Simulation summary

DFT-r2SCAN gives K3NaAg2H6 [P-3m1] a V/N of 19.2 Å³ per atom. DFT-r2SCAN predicts that Mn2Pd5Sn [Pbam] has a V/N of 15.6 Å³ per atom. r²SCAN+rVV10 predicts that C8H8Br4 [P2_1/c] has a V/N of 12.9 Å³ per atom. In the lab, C8H8Br4 (P21/c) shows a volume of 13.40 Å³/atom (173 K, diffraction). r²SCAN+rVV10 gives SiBr4 (tetrabromosilane) [P2_1/c] a V/N of 32.8 Å³ per atom. As measured, it has a volume of 33.91 Å³/atom (147 K, diffraction). DFT-r2SCAN predicts that HoNiGe [Pnma] has a V/N of 17.3 Å³ per atom. DFT-r2SCAN gives CuCNH2S2 [P2_12_12_1] a V/N of 13.4 Å³ per atom. DFT-r2SCAN predicts that K3LiAs2O7 [C222_1] has a V/N of 15.7 Å³ per atom. r²SCAN+U gives SrVF5 [P2_1/c] a V/N of 13.4 Å³ per atom. In the lab, it shows a volume of 13.46 Å³/atom (diffraction). DFT-r2SCAN gives La2NiPdCu [P2_1/m] a V/N of 21.9 Å³ per atom. r²SCAN+rVV10 gives Ca2SnGeTe4 [P2/m] a V/N of 30.9 Å³ per atom. DFT-r2SCAN gives K3PdPu2O9 [P-3m1] a V/N of 14.1 Å³ per atom. DFT-r2SCAN predicts that TlCu3Se2 [C2/m] has a V/N of 19.7 Å³ per atom. DFT-r2SCAN predicts that CsTl(HF2)2 [I422] has a V/N of 16.8 Å³ per atom. r²SCAN+rVV10 predicts that Ba3BPS7 [Pnma] has a V/N of 25.6 Å³ per atom. Measurements on Ba3BPS7 (Pnma) find a volume of 25.57 Å³/atom (298 K, diffraction). DFT-r2SCAN predicts that Li6Ru2O7 [P-1] has a V/N of 9.3 Å³ per atom. r²SCAN+rVV10 predicts that Ba3CeCrS6 [R-3c] has a V/N of 26.0 Å³ per atom. DFT-r2SCAN predicts that Cs3Hg2PdF9 [P-3m1] has a V/N of 18.4 Å³ per atom. DFT-r2SCAN predicts that CoNb3Se6 [P6_322] has a V/N of 20.0 Å³ per atom. r²SCAN+rVV10 predicts that Sc2Te3 (scandium(III) telluride) [P2_1/m] has a V/N of 29.9 Å³ per atom. When Sc2Te3 (Fddd) is measured, the volume is 29.41 Å³/atom (298 K, diffraction). DFT-r2SCAN predicts that Mg2ZnAl [Cm] has a V/N of 18.5 Å³ per atom. DFT-r2SCAN predicts that MoP (molybdenum phosphide) [Pnma] has a V/N of 14.5 Å³ per atom. In the lab, MoP (P-6m2) shows a volume of 14.35 Å³/atom (diffraction). r²SCAN+U predicts that La2CoGaO6 [R-3] has a V/N of 11.4 Å³ per atom. DFT-r2SCAN predicts that LaMgIn4O8 [R3m] has a V/N of 14.2 Å³ per atom. DFT-r2SCAN gives MnRh4Ge2 [R-3m] a V/N of 14.5 Å³ per atom. r²SCAN+U predicts that Na2NiF5 [C2/c] has a V/N of 12.6 Å³ per atom. DFT-r2SCAN gives Zr4PtCu [P4/mmm] a V/N of 19.7 Å³ per atom. r²SCAN+rVV10 predicts that AgV4Te8 [R-3m] has a V/N of 26.6 Å³ per atom. DFT-r2SCAN predicts that CeMgPN [R-3m] has a V/N of 18.5 Å³ per atom. r²SCAN+U+rVV10 predicts that Rb2MnSnCl6 [Fm-3m] has a V/N of 29.2 Å³ per atom. DFT-r2SCAN predicts that Co5MnS8 [F-43m] has a V/N of 15.5 Å³ per atom. DFT-r2SCAN predicts that CoPd5Te [P4/mmm] has a V/N of 16.6 Å³ per atom. r²SCAN+rVV10 gives CsLiPbCl4 [P21/m] a V/N of 28.2 Å³ per atom.